Computed values

When Ba3SrTi2Re2O12 [I-42d] is calculated with r²SCAN, the volume is 13 Å³/atom.

We ran PBE on BaCe3N [Pm-3m] and found that its volume is 25 Å³/atom.

We ran r²SCAN on Mg3SiTe [P4/nmm] and found that its volume is 26 Å³/atom.

When FeRuPt6 [Pm-3m] is calculated with r²SCAN, the volume is 15 Å³/atom.

We ran r²SCAN on TbPt3Ge4 [C2/m] and found that its volume is 18 Å³/atom.

When LaBiI6 [P-6] is calculated with r²SCAN+rVV10, the volume is 41 Å³/atom.

We ran r²SCAN+U on BeMnSiO4 [I2_12_12_1] and found that its volume is 10 Å³/atom.

We ran PBE on ScVN2Cl2 [P21/m] and found that its volume is 20 Å³/atom.

When ScInF6 [R-3] is calculated with r²SCAN+U, the volume is 15 Å³/atom.

We ran r²SCAN on iron sesquioxide [C2] and found that its volume is 11 Å³/atom. Experimentally, Fe2O3 (R-3c) has a volume of 10.06 Å³/atom (diffraction).

We ran r²SCAN on LiPd2F5 [C222_1] and found that its volume is 12 Å³/atom.

When Cs2ThSe3 [C2/m] is calculated with r²SCAN+rVV10, the volume is 37 Å³/atom.